Simulation summary

Calculations on Al2Ru (Fddd) (biaxially strained by -1% in the (100) plane) with HSEsol yield a cell volume per atom of 13 Å3/atom. Calculations on ordered PbS0.2Se0.6Te0.2 (I4mm) with vdW-DF-cx yield a cell volume per atom of 30 Å3/atom. With PET-OMat-S (machine-learned potential), we obtain for CoCuGaTi (F-43m) (pressure: 4 GPa) a cell volume per atom of 13 Å3/atom. In experiments on CdTe (F-43m), the volume is 34.01 Å³/atom (diffraction). With r²SCAN, we obtain for zinc-blende CdTe (F-43m) a cell volume per atom of 35 Å3/atom. With rigid-ion Morse (force field), we obtain for Ca3MgO4 (Cmmm) (-0.8% uniaxial strain parallel to [001]) a cell volume per atom of 13 Å3/atom. With r²SCAN, we obtain for Ga2AlBi3 (Pmm2) a cell volume per atom of 32 Å3/atom. With GGA-PBEsol, we obtain for MgGa4P4S (R3m) a cell volume per atom of 21 Å3/atom. In the lab, RbAuS (Cmcm) shows a volume of 29.63 Å³/atom (diffraction). Calculations on RbAuS (P-6m2) with GGA-PBEsol yield a cell volume per atom of 26 Å3/atom.